crystal, symmetry, system, functional, remark, calculated widest gap near the Fermi level [eV], calculated gap between filled and empty levels [eV], measured
Cr1 Fe1 O3, R32, "Ti_Cr, 1 of 8 replaced", GGA-PBEsol, "doubtful: the moment doesn't fit the electron count, so bands are partly filled on this k-mesh", 0.322, 0.000, "undoped Cr1 Fe1 O3 (alloy, R-3c): band gap = 1.67 eV (diffuse reflectance at room temperature)"